LuYIn2O6 [P3m1] (at 9 GPa) was studied in rSCAN, where its electron effective mass equals 0.33 mₑ. CoPdTe<sub>4</sub> [P2/m] was studied in LDA, where its formation enthalpy equals -0.3 eV per atom. Within PBEsol, CSiO<sub>4</sub> [F-43m] is found to have a density ρ of 2.153 g/cm³, an avg. NN distance r<sub>NN</sub> of 1.405 Å, an a-axis length of 6.848 Å and an average of the 4 shortest interatomic distances from the C site of 1.367 Å. As measured, TiCo3 (Pm-3m) has a volume of 11.80 Å³/atom (diffraction). Within MACE-MPA-0 (machine-learned potential), gamma′-TiCo<sub>3</sub> is found to have a volume of 12 Å^3/atom. An isolated sheet of CdMnCl<sub>4</sub> (-1% in-plane uniaxial strain perpendicular to the shortest lattice vector) was studied in PBE+U, where its electron affinity χ equals 3.6 eV. Within r2SCAN0, perovskite rubidium trifluoromanganate [Pm-3m] ((001)-plane biaxial strain: +2%) is found to have a largest local spin magnetic moment μ<sub>spin</sub> of 4.649 Bohr magnetons. In experiments on SrRuO3 (Pnma), the ordered moment is 1.4 μB (for Ru, neutron powder diffraction). cubic SrRuO3 [Pm-3m] was studied in LDA (remark: doubtful), where its electronic DOS in a window of about ±0.2 eV centered on the Fermi energy equals 0.775 states/eV per atom and its largest local spin magnetic moment μ<sub>spin</sub> equals 0.629 Bohr magnetons. Hf<sub>3</sub>V<sub>2</sub>Se<sub>10</sub> [P-3m1] (+3% biaxial strain parallel to (0001), zero out-of-plane strain) was studied in PBE+D3(BJ), where its avg. NN distance r<sub>NN</sub> equals 2.623 Å, its min. V–1NN distance equals 2.558 Å and its longest center-to-vertex distance in the V coordination polyhedron equals 2.560 Å. orthorhombic lutetium chromite (at 3 GPa) was studied in PBEsol (remark: not the ground state), where its relative change in volume ΔV/V<sub>0</sub> equals -1.366 %. Within revPBE, InB<sub>3</sub>N<sub>4</sub> [P-43m] is found to have a harmonic mean of the directional hole effective masses of 0.964 mₑ. Within PBE, an isolated sheet of CrBi<sub>2</sub>S<sub>2</sub>Te<sub>2</sub> (strained +1.5% along both in-plane axes) is found to have a net magnetic moment μ of 0.6 Bohr magnetons per atom. hcp copper was studied in SevenNet-l3i5 (machine-learned potential) (remark: without LO-TO splitting), where its ω<sub>max</sub>(Γ) equals 269 cm-1. Within PBEsol, MnIr2NiAl4 [Cmmm] is found to have a net magnetic moment μ of 0.1 Bohr magnetons per atom. Within PBEsol, Rb<sub>2</sub>HgF<sub>4</sub> [I4/mmm] (at 2 GPa) is found to have a harmonic mean of the directional hole effective masses of 0.790 mₑ. LiCo<sub>3</sub>Fe<sub>3</sub>Ge<sub>4</sub> [R3m] ((11-20)-plane biaxial strain: +1%) was studied in PET-OMat-S (machine-learned potential), where its total energy per atom referenced to zero strain equals 2.114 meV/atom and its mean in-plane stress σ<sub>∥</sub> (positive = tensile) equals 2.625 GPa. Within rigid-ion Morse (force field), GeSi3O8 [C2] (-1.2% biaxial strain in the (001) plane) is found to have a volume of 14 Å^3/atom. Within LAK, ScAlN<sub>2</sub> [P3m1] (-0.75% uniaxial deformation along [0001]) is found to have a theoretical minimum direct band gap of 3.858 eV. Cd<sub>3</sub>HgTe<sub>4</sub> [Pm] (-3% uniaxial deformation along [010]) was studied in Stillinger-Weber (force field), where its volume equals 33 Å^3/atom. Within GFN1-xTB (tight binding), SnSi5 [P3m1] (+2.4% biaxial strain in the (0001) plane) is found to have a frequency of the lowest Γ-point optical mode (negative values denote imaginary frequencies) of 53.21 cm-1. Within optB88-vdW, Li2ZrWO6 [R3] is found to have a harmonic mean of the directional hole effective masses of 2.250 mₑ. Within MACE-MPA-0 (machine-learned potential), CrMo<sub>2</sub>N<sub>3</sub> [P-3m1] is found to have a volume of 10 Å^3/atom. GaB<sub>3</sub>N<sub>3</sub>P [Pmm2] (at 2 GPa) was studied in GFN1-xTB (tight binding), where its volume equals 11 Å^3/atom. SrAg2Si2 [I4/mmm] (at 4 GPa) was studied in LDA, where its electronic DOS in a window of about ±0.2 eV centered on the Fermi energy equals 0.272 states/eV per atom. CSi9 [Cm] (-3.6% uniaxial strain along [001]) was studied in PBE, where its volume equals 18 Å^3/atom.